Calculated properties

We ran r2SCAN on HfZrZn17 in R3m, #160 and found that its cell volume per atom is 14.6 Å^3/atom. When Y4Mg in R-3m, #166 is calculated with r2SCAN, the cell volume per atom is 31.7 Å^3/atom. We ran r2SCAN on LaCu4AsP2 in P4/nmm and found that its cell volume per atom is 15.9 Å^3/atom. When Heusler Cu2TiIn in Fm-3m, #225 is calculated with r2SCAN, the cell volume per atom is 14.9 Å^3/atom. Experiment gives Cu2TiIn (Fm-3m) a volume of 15.05 Å³/atom (diffraction). We ran r2SCAN on Ti2CrGe6 in C222 and found that its cell volume per atom is 15.5 Å^3/atom. We ran r2SCAN on LiSrLaO3 in Pnma, #62 and found that its cell volume per atom is 13.8 Å^3/atom. When Y6ZnSe3S2 in C2/m, #12 is calculated with r2SCAN, the cell volume per atom is 23.3 Å^3/atom. We ran r2SCAN on Ca8P5Se in I-4, #82 and found that its cell volume per atom is 23.9 Å^3/atom. We ran r2SCAN on NbAl12 in Im-3 and found that its cell volume per atom is 17.1 Å^3/atom. When TaRh6Pt5 in Cmmm is calculated with r2SCAN, the cell volume per atom is 14.6 Å^3/atom. When Y2ZrIr3 in P63/mmc, #194 is calculated with r2SCAN, the cell volume per atom is 19.4 Å^3/atom. When Rb3GdF6 in C2/m, #12 is calculated with r2SCAN, the cell volume per atom is 21.5 Å^3/atom. When Sc4Co2RhZn in R-3m is calculated with r2SCAN, the cell volume per atom is 16.6 Å^3/atom. When Mn5Co8Ga3 in R-3m, #166 is calculated with r2SCAN, the cell volume per atom is 11.7 Å^3/atom. When Ba3Zn2In3 in C2/m, #12 is calculated with r2SCAN, the cell volume per atom is 33.4 Å^3/atom. When KLiSrI4 in P21/m is calculated with r2SCAN+rVV10, the cell volume per atom is 38.5 Å^3/atom.